Computed values

trigonal ordered Ga0.625Al0.375Te0.375Se0.625 (P3m1), at p = 2 GPa; DFT (LDA); volume 24.3 Å³/atom
monoclinic Mg2Sn2SiO8 (C2/m); DFT-r2SCAN; mean electron effective mass 0.35 m_e
rhombohedral La2Te2S (R-3m); HSE06+D3; calculated smallest direct gap 1.907 eV; hole mass (harmonic mean over directions) 1.147 m_e
orthorhombic LiScInAl (Pmmm); DFT-r2SCAN; volume 19.5 Å³/atom
tetragonal Hf2Pt2Co2ZnGa (P-4m2), uniaxial strain ε = +1.5% along [110]; DFT-r2SCAN; net magnetic moment 0.38 μB/atom
orthorhombic Sc3Hf2TaIr6 (Cmmm); MACE-MPA-0 (machine-learned potential) (remark: without LO-TO splitting); highest zone-center phonon frequency 261 cm-1
YbPo (Fm-3m); DFT-r2SCAN; lattice constant a 6.463 Å; density 9.399 g/cm³; mean distance to the nearest neighbour 3.232 Å; vs expt.: a = 6.542 Å (NaCl type, 298 K)
orthorhombic ScGe2 (Cmcm), -2.4% equibiaxial strain in (001); DFT-PBEsol; density of states within about 0.2 eV of the Fermi level 0.365 states/eV per atom; energy relative to the unstrained cell 11.42 meV/atom; mean in-plane stress, positive in tension -4.450 GPa
orthorhombic Na3PS4 (Pmn2_1); PET-OMat-S (machine-learned potential); volume 26.5 Å³/atom; vs expt.: Na3PS4 (P-421c): volume = 21.44 Å³/atom (300 K, diffraction)
rhombohedral BaMnS2O8 (R-3); MS-PBEl (remark: doubtful: it includes the strain energy of another functional's geometry); formation energy -1.85 eV/atom
cubic PbNbF6 (Fm-3m); DFT-PBEsol; shear modulus (Hill average) 13.64 GPa; Young's modulus (Hill average) 37.64 GPa; elastic constant C11 125.8 GPa; elastic constant C12 15.61 GPa; elastic constant C44 2.36 GPa; Poisson's ratio (Hill average) 0.380
RbGdSeS (P2/m), on the lattice of CsGdSeS; r2SCAN0; largest spin moment on one atom 7.048 μB
monoclinic ordered Mg0.5Cd0.5Te0.25Se0.75 (Cm); r2SCAN+D3(BJ)-ATM; mean electron effective mass 0.17 m_e
orthorhombic ordered In2.5Al0.5N2Sb (Pmm2); DFT-r2SCAN; density 6.367 g/cm³; mean distance to the nearest neighbour 2.226 Å; lattice constant a 3.400 Å; lattice constant b 12.31 Å; lattice constant c 5.610 Å; mean distance from the N site to its 4 nearest neighbours 2.176 Å
monoclinic MnRh2Pd6 (C2/m); DFT-PBEsol (remark: not the ground state); volume 14.1 Å³/atom
Sn2MgO3 (Pmn21), +2% biaxial strain in the (001) plane, other dimensions held; DFT-HSE06 (remark: doubtful); mean electron effective mass 0.48 m_e
tetragonal Fe3Pt2Pd (P4/mmm), parallel spins; DFT-r2SCAN; net magnetic moment 1.77 μB/atom
monoclinic HfTi2Zn2Al2 (P2/m); DFT-HSE06; calculated band gap 0.00 eV
trigonal BaY2Se3 (P-3m1), ordering with P3m1 symmetry, 33% of pairs unlike; DFT (LDA); density of states within about 0.4 eV of the Fermi level 0.436 states/eV per atom
orthorhombic NbRu6Si5 (Cmmm); PET-OMat-S (machine-learned potential); lowest optical phonon at the zone centre (negative if imaginary) 72.16 cm⁻¹
orthorhombic CaMn2NP (Cmcm); DFT-r2SCAN (remark: doubtful); volume 13.7 Å³/atom
orthorhombic CCl2F3I (Cmce), uniaxial [001] strain of +2.4%, laterally clamped; SOGGA11-X; calculated smallest direct gap 5.287 eV
hexagonal MoP (P-6m2), +1% equibiaxial strain in (11-20); DFT-HSE06; calculated band gap 0.00 eV; vs expt.: unstrained MoP (P-6m2): band gap = 0 eV (a metal, no gap)
tetragonal Pb3In2O6 (I4/mmm); DFT-PBEsol (remark: without LO-TO splitting); highest zone-center phonon frequency 586 cm-1